DFT results

NbO2F (Cc)
functional: r2SCAN
electronic permittivity by r2SCAN: 4.26

Zr2BeAs(100) slab (P2_1/m)
functional: r2SCAN
work function: 4.02 eV

Sr7Mg16NiP16 (Cm)
functional: PBEsol
formation energy: -0.86 eV/atom

Hg3CdTe4 (P-43m)
functional: r2SCAN
volume: 35.4 Å³/atom

In3Mo15Se19(100) slab (P2_1/m)
functional: r2SCAN
adsorption energy of H by r2SCAN: 0.10 eV

Ni4ZnGa3 (R3)
functional: r2SCAN
magnetic moment: 0.00 μB/atom

cubic GaN
functional: r2SCAN
formation energy: -0.65 eV/atom
measured: GaN (P63mc): formation enthalpy = -160 kJ/mol (298 K, thermochemical tables)

V4O5F7 (P1), (111) surface
functional: r2SCAN+rVV10
remark: a learned potential puts a cut that couldn't be used 0.05 J/m² lower
semilocal electron affinity: 6.71 eV
semilocal ionisation energy: 7.00 eV

LiCu3S3 (R3m), neutral Cu vacancy, Cu-rich
functional: r2SCAN
formation energy: 0.99 eV

PbY16Zn7S32(111) slab (P-43m)
functional: r2SCAN
surface energy: 0.72 J/m2

Zr3V3C (Fd-3m), compare: mixture
functional: RPBE against the same mixture relaxed again
energy in RPBE above the mixture of its competing phases: 72 meV per atom

Bi2SnS4 (R-3m), W on Bi's site
functional: the study of a defect in HSE06 (with r2SCAN+rVV10's lattice and size correction)
defect's donor level by HSE06, below the conduction-band bottom: 0.14 eV
defect's deepest level by HSE06, from the nearer band edge: 0.30 eV

LaAg2Bi2 (P4/nmm)
functional: r2SCAN+rVV10
formation energy: -0.33 eV/atom

K6OTe2 (P-3m1)
functional: r2SCAN+rVV10
density: 2.93 g/cm³
energy above competing phases: -31 meV/atom
cohesive energy: 2.73 eV/atom

Mo3Zn2N (P4132)
functional: r2SCAN
density: 9.26 g/cm³
energy above competing phases: 33 meV/atom
cohesive energy: 4.31 eV/atom
states at Fermi level: 0.54 per eV per atom

ordered Hg0.25Cd0.75Te (P-43m)
functional: DD-RSH-CAM with spin-orbit coupling
calculated band gap: 1.15 eV
measured: Hg0.25Cd0.75Te (alloy, F-43m): optical gap = 1.03 eV (film, electrodeposited, annealed at 300 C, optical absorption)